| Compound | Symmetry | System | Functional | Remark | Result | measured |
|---|---|---|---|---|---|---|
| orthorhombic germanium monosulfide | Pnma, no. 62 | 2D form, 1-layer-thick film | r2SCAN+rVV10 | - | harmonic mean of the directional hole effective masses 0.316 m_e | - |
| Pb4S3O | - | sheet | SCAN | - | computed band gap 1.10 eV | - |
| β-silicon nitride | - | - | HSE06@PBE | - | computed E$_{g}$^dir 6.037 eV | Si3N4 (cubic spinel, Fd-3m): band gap = 4.8 eV (powder, soft X-ray absorption and emission spectroscopy) |
| (11$\bar{2}$0)-oriented trigonal In$_{2}$AlSb$_{2}$As surface | P3m1, no. 156 | 8.9 Å slab | r2SCAN+rVV10 | - | CBM depth below vacuum 3.94 eV | - |
| (110)-oriented orthorhombic ordered Ge$_{0.5}$Si$_{0.5}$O$_{2}$ surface | C222$_{1}$, no. 20 | 5.0 Å slab | DFT (PBEsol) | - | surface formation energy 0.59 J/m2 | - |
| (010)-oriented orthorhombic In$_{3}$P$_{2}$As surface | Imm2, no. 44 | 6.4 Å slab | MS2 | doubtful: it includes the strain energy of another functional's geometry | surface formation energy 0.71 J/m2 | - |
| zinc-blende GaP | F-43m | - | optB88-vdW | - | computed band gap 1.44 eV | band gap = 2.24 eV (sphalerite, 298 K) |
| monoclinic ordered CdS$_{0.5}$Se$_{0.25}$Te$_{0.25}$ | Cm, no. 8 | - | DFT (PBEsol) | - | harmonic mean of the directional hole effective masses 0.200 m_e; G$_{VRH}$ 15.07 GPa; Hill Young's modulus E$_{H}$ 41.23 GPa; Poisson's ratio (Hill) 0.368; polycrystalline longitudinal sound velocity 3.661 km s⁻¹ | - |
| tetragonal Cu$_{2}$NF | P$\bar{4}$m2, no. 115 | - | DFT (PBE) | doubtful: the average over energy may be far from the value at the Fermi level itself, and can even change the other way | density of electronic states g(E) within roughly 0.4 eV on either side of the Fermi level 0.379 states/eV per atom | - |
| Pt4Se5S3 | - | sheet | rSCAN | doubtful: it includes the strain energy of another functional's geometry | ΔH$_{f}$ -0.42 eV per atom | - |
| rhombohedral Mg$_{6}$ZnS$_{7}$ (magnesium zinc sulfide) | R$\bar{3}$m, no. 166 | substitutional aluminum impurity at the magnesium site (AlMg) (site 2 of 3), x_Al = 5.56% | DFT (PBEsol) | doubtful | total magnetic moment per cell 0.167 μB; maximum atom-resolved spin moment 0.023 μB | - |
| Sc2GaAlN4 | P4/mmm | - | DFT (PBE) | doubtful | average ε$_{∞}$ 10.88; zero-frequency electronic refractive index (directional average) 3.298 | - |